Formula; Space group; Case; Theory; Remark; Result; experimental value
tetragonal Cs2Rb2OAt2; I4/mmm; -; PET-MAD-S 1.6+D3(BJ) (machine-learned potential); without LO-TO splitting; maximum zone-center phonon frequency (no LO-TO splitting) 225 cm^-1; -
BaF2; P63/mmc; -; SCAN0; -; calculated smallest direct gap 9.412 eV; BaF2 (Fm-3m): smallest direct gap 11.0 eV (far-UV reflectance)
triclinic Zr8TaW; P-1; -; hybrid DFT (HSE06); -; average volume per atom 22.0 Å3/atom; -
CaSnF6; Fm-3m; -; HSE06+BSE; -; "EB of the lowest-lying direct exciton 3.037 eV; lowest bright exciton energy 5.801 eV; BSE refractive index at 589 nm 1.421"; -
rhombohedral KInCl3; R3; +1% biaxial strain in (0001), no Poisson relaxation; DFT (r2SCAN); -; ε(0) 10.2; -
YAuZnAl2; I4mm; -; SCAN; doubtful: it includes the strain energy of another functional's geometry; enthalpy of formation -0.80 eV/atom; -
tetragonal GaSbSe4; P-42c; -; DFT (LDA); doubtful: it relaxed to a cell whose proportions differ from the given one's by over 8%; directionally averaged hole effective mass (harmonic mean) 0.452 m_e; -
LaAu2Zn2; I4/mmm; +1.5% uniaxial strain along [001]; WC; -; average volume per atom 20.5 Å3/atom; -
Ca3SiO5; P-43m; -; DFT (LDA); -; "wavenumber of the lowest-lying optical phonon at the Brillouin zone centre (negative if imaginary) 141.5 cm^-1; relative permittivity εr (electronic contribution, averaged over directions) 3.398; long-wavelength refractive index n∞ averaged over polarisation directions 1.843; signed birefringence (nε − nω) 0.000"; "Ca3SiO5 (alite): refractive index 1.718 (at 589 nm); Ca3SiO5 (hatrurite, R3m): size of the birefringence 0.006 (at 589 nm, approximate value, natural mineral)"
hexagonal Al4SiC4; -; uniaxially strained by +1.5% along [11-20]; DFT (PBEsol); -; calculated VBM–CBM gap 0.87 eV; unstrained Al4SiC4 (hexagonal wurtzite-type Al4SiC4, P63mc): band gap 2.5 eV (phase modulated spectroscopic ellipsometry)
orthorhombic indium oxide; Pbcn; uniaxially strained by +0.75% along [010]; evGW0@PBEsol; -; calculated VBM–CBM gap 1.88 eV; unstrained In2O3 (cubic, Ia-3): band gap 2.8 eV
tetragonal MgHgTe2; P-4m2; under biaxial strain of +1% in the (001) plane; vdW-DF-cx; -; average volume per atom 34.6 Å3/atom; -
Ba4Sr2ZrO8; I4/mmm; -; SOGGA; -; calculated VBM–CBM gap 2.72 eV; -
cubic NbMo; Fd-3m; -; PBEsol+SOC; -; "electronic density of states near the Fermi level (within about 0.2 eV) 0.630 states/eV per atom; Fermi-surface average of vF 7.815 10⁵ m/s"; -
monoclinic BaSr7Ge16; Pm; -; PET-OMat-S (machine-learned potential); -; enthalpy of formation -0.48 eV/atom; -
tetragonal TaVPt2Al2; P-4m2; -; DFT (r2SCAN); -; average volume per atom 17.6 Å3/atom; -
monoclinic MgHgS2; Cm; -; DFT (r2SCAN); -; calculated VBM–CBM gap 1.98 eV; -
Ba5SrSSe3Te2; Cm; -; vdW-DF-C09; -; calculated VBM–CBM gap 2.01 eV; -
orthorhombic Na2PdS2; Cmc21; -; DFT (r2SCAN); -; "cell length a 3.552 Å; unit-cell edge length b 10.33 Å; lattice constant c 10.87 Å; crystal density 3.608 g/cc; average nearest-neighbor distance 2.566 Å"; -
Cu2AlBSe4; I-4; -; DFT (PBEsol); -; electron effective mass 0.13 m_e; -
tetragonal Pt3In; I4/mmm; -; DFT (r2SCAN); without LO-TO splitting; maximum zone-center phonon frequency (no LO-TO splitting) 180 cm^-1; -
orthorhombic titanium dioxide; Pnma; -; DFT (r2SCAN); -; enthalpy of formation -3.27 eV/atom; TiO2 (phase not stated): formation enthalpy -939.7 kJ/mol, or -3.246 eV/atom (298.15 K)
tetragonal Li4OCl2; I4/mmm; -; DFT (PBEsol); -; calculated smallest direct gap 5.498 eV; -
3R-tungsten disulfide; R3m; -; HSE12s; -; calculated smallest direct gap 2.222 eV; smallest direct gap 2.06 eV (3R, 77 K, A exciton transition energy, exciton binding not added)
gamma-Ge3N4; Fd-3m; +2% uniaxial strain along [001]; Hartree-Fock; without LO-TO splitting; maximum zone-center phonon frequency (no LO-TO splitting) 970 cm^-1; unstrained Ge3N4 (Fd-3m): highest zone-centre phonon 856 cm⁻¹ (powder, Raman spectroscopy)
antiperovskite Ca3SnO; Pm-3m; -; hybrid DFT (HSE06); -; calculated VBM–CBM gap 0.44 eV; -
rhombohedral Ti2Cr3Mo; R-3m; -; DFT (PBEsol); -; enthalpy of formation -0.06 eV/atom; -
orthorhombic K2ZnSe2; Ibam; at the lattice parameters of K2ZnTe2; hybrid DFT (HSE06); -; wavenumber of the lowest-lying optical phonon at the Brillouin zone centre (negative if imaginary) 34.71 cm^-1; -
B2 PdCu; Pm-3m; P = 8 GPa; SCAN; -; calculated VBM–CBM gap 0.00 eV; PdCu (Pm-3m) at ambient pressure: band gap 0 eV (metallic, no gap)
rhombohedral Mo2SnN; R3m; -; OFR2; -; "electronic density of states near the Fermi level (within about 0.2 eV) 0.682 states/eV per atom; Fermi-surface average of vF 3.305 10⁵ m/s"; -
Hf2NbIrO8; Cmm2; -; DFT (PBEsol); -; enthalpy of formation -2.62 eV/atom; -
tetragonal Li2AuCu3; P4/mmm; at the lattice parameters of Pd2AuCu3; DFT (r2SCAN); -; calculated VBM–CBM gap 0.00 eV; -